DFT results

O1 Pb1 in Imm2, orthorhombic, ε_biax = +1.6% in the (001) plane, all other strains zero | r2SCAN meta-GGA | computed minimum direct energy gap 1.934 eV; vs expt.: unstrained O1 Pb1 (P4/nmm): smallest direct gap = 2.84 eV (300 K, optical absorption)
Br1 Cl2 O1 Ta1 in C2/m, monoclinic | DD-RSH-CAM | computed minimum direct energy gap 4.870 eV
Cd1 S1 in P6₃mc, hexagonal, pressurized to 6 GPa | EV93 | computed minimum direct energy gap 2.111 eV; vs expt.: Cd1 S1 (cubic, F-43m) at ambient pressure: band gap = 2.5 eV (298 K)
zinc-blende ZnS in F4̄3m, cubic, -3% [001] uniaxial strain | PBEsol+D3(BJ) | computed minimum direct energy gap 2.127 eV; vs expt.: unstrained ZnS (zincblende, F-43m): band gap = 3.68 eV (300 K)